Calculated properties

MnHfBr6 (No. 148)
functional: HSE06 hybrid DFT
net spin moment: 0.62 Bohr magnetons per atom

Heusler FeCo2Ge (Fm-3m), +1.6% uniaxial strain along [111]
functional: DFT (PBEsol)
net spin moment: 1.36 Bohr magnetons per atom
experiment: unstrained FeCo2Ge (Fm-3m): saturation moment per atom 1.525 μB (polycrystal, magnetometry)

Ni5Ag3 (Cmmm), on the lattice of Pd5Ag3
functional: PBEsol+SOC
net spin moment: 0.35 Bohr magnetons per atom

monoclinic wolframite-type CuWO4, +3% biaxial strain in the (010) plane
functional: DFT-LDA
remark: not the ground state
net spin moment: 0.14 Bohr magnetons per atom

Ti2S3 (C2/m), on the lattice of Sc2S3
functional: DFT (PBEsol)
net spin moment: 0.03 Bohr magnetons per atom

Sm2O2S (No. 164)
functional: HSE06+SOC
net spin moment: 1.98 Bohr magnetons per atom

Ba2LaFeO6 (Fm-3m), on the lattice of Ba2ScFeO6
functional: r2SCAN-L
net spin moment: 0.30 Bohr magnetons per atom

NiAu (P4/nmm)
functional: HISS
remark: doubtful: the cell isn't fully relaxed
net spin moment: 0.54 Bohr magnetons per atom

Heusler TiCo2Ge, +2% biaxial strain in the (110) plane
functional: SCAN
net spin moment: 0.50 Bohr magnetons per atom
experiment: unstrained TiCo2Ge (L2_1, Fm-3m): saturation moment per atom 0.485 μB

LiFeF6 (No. 148), on the lattice of LiOsF6
functional: AK13
net spin moment: 0.38 Bohr magnetons per atom

PtNi4 (No. 87)
functional: BLYP
net spin moment: 0.56 Bohr magnetons per atom

EuAgSeF (No. 129)
functional: DFT (PBEsol)
net spin moment: 1.74 Bohr magnetons per atom